Calculations on Ge16O48PdSr15 (Imm2) with r2SCANh (remark: the magnetic order is undecided) yield a largest atomic moment of 1.25 μB and a magnetisation of 0.03 T.
With r2SCAN, we obtain for BiNiO3 (bismuth nickel oxide) (P21/c) (remark: the magnetic order is undecided) a largest atomic moment of 1.39 μB, a magnetisation of 0.21 T, a size of the spin polarisation at Fermi level of 22 % and a lead of parallel spins over the best other order of 2 meV per magnetic atom. Measurements on BiNiO3 (P-1) find an ordered moment of 1.76 μB (for Ni, 5 K, neutron powder diffraction).
With r2SCAN+U, we obtain for Sr16RuV7O32 (strontium ruthenium vanadium oxide) (P4/mmm) a largest atomic moment of 1.10 μB and a magnetisation of 0.02 T.
With r2SCAN, we obtain for Ba7Al10 intermetallic (R-3m) (remark: the magnetic order is undecided) a largest atomic moment of 0.04 μB, a magnetisation of 0.02 T and a size of the spin polarisation at Fermi level of 10 %.
With r2SCAN, we obtain for LiMoN2 (lithium molybdenum nitride) (P63/mmc) (remark: the magnetic order is undecided) a largest atomic moment of 0.12 μB, a magnetisation of 0.09 T, a size of the spin polarisation at Fermi level of 36 % and a lead of parallel spins over the best other order of 0.0 meV per magnetic atom.
With r2SCAN, we obtain for NbGe32Si31 (P-43m) (remark: the magnetic order is undecided) a largest atomic moment of 0.59 μB, a magnetisation of 0.01 T and a lead of parallel spins over the best other order of 0.0 meV per magnetic atom.
With r2SCAN, we obtain for Nb3V intermetallic (Cmcm) a largest atomic moment of 1.43 μB, a magnetisation of 0.00 T, a size of the spin polarisation at Fermi level of 0.00 % and a lead of parallel spins over the best other order of -30 meV per magnetic atom.
Calculations on MgW2O6 (magnesium tungsten oxide) (Pmn21) with r2SCAN+U yield a largest atomic moment of 0.40 μB and a magnetisation of 0.00 T.
Calculations on Ti3CoN (titanium cobalt nitride) (Cmcm) with r2SCAN (remark: the magnetic order is undecided) yield a largest atomic moment of 0.83 μB, a magnetisation of 0.00 T, a size of the spin polarisation at Fermi level of 0.00 % and a lead of parallel spins over the best other order of -2 meV per magnetic atom.
Calculations on Gd2BiO2 (gadolinium bismuth oxide) (I4/mmm) with r2SCAN yield a largest atomic moment of 6.85 μB, a magnetisation of 0.00 T, a size of the spin polarisation at Fermi level of 0.00 % and a lead of parallel spins over the best other order of -8 meV per magnetic atom.
Calculations on Ti5Co2Zn4 intermetallic (Pbam) with r2SCAN (remark: the magnetic order is undecided) yield a largest atomic moment of 0.78 μB, a magnetisation of 0.00 T, a size of the spin polarisation at Fermi level of 0.00 % and a lead of parallel spins over the best other order of -7 meV per magnetic atom.
Calculations on TiCo intermetallic (Pm-3m) with PBEsol (remark: the magnetic order is undecided) yield a largest atomic moment of 0.76 μB, a magnetisation of 0.33 T, a size of the spin polarisation at Fermi level of 19 % and a lead of parallel spins over the best other order of 0.0 meV per magnetic atom.
With r2SCAN, we obtain for Ni2TiO4 (nickel orthotitanate) (Cmmm) a largest atomic moment of 1.58 μB, a magnetisation of 0.00 T and a lead of parallel spins over the best other order of -151 meV per magnetic atom.
With r2SCAN, we obtain for Ni2MnGa intermetallic (I4/mmm) a largest atomic moment of 3.62 μB, a magnetisation of 1.15 T, a size of the spin polarisation at Fermi level of 2 % and a lead of parallel spins over the best other order of 59 meV per magnetic atom. Experimentally, Ni2MnGa (14M martensite) has a saturation magnetisation of 0.603 T (nominal composition). Experimentally, Ni2MnGa (L2_1, Fm-3m) has an ordered moment of 2.74 μB (for Mn, extrapolated to 0 K by fit, polarised neutron scattering).
With r2SCAN+U+rVV10, we obtain for SrNi4O8 (strontium nickel oxide) (R-3m) a largest atomic moment of 1.68 μB, a magnetisation of 0.00 T and a lead of parallel spins over the best other order of -3 meV per magnetic atom.
Calculations on Hf24FeGe15 (hafnium iron germanide) (Imm2) with r2SCAN yield a largest atomic moment of 2.46 μB, a magnetisation of 0.00 T, a size of the spin polarisation at Fermi level of 0.00 % and a lead of parallel spins over the best other order of -12 meV per magnetic atom.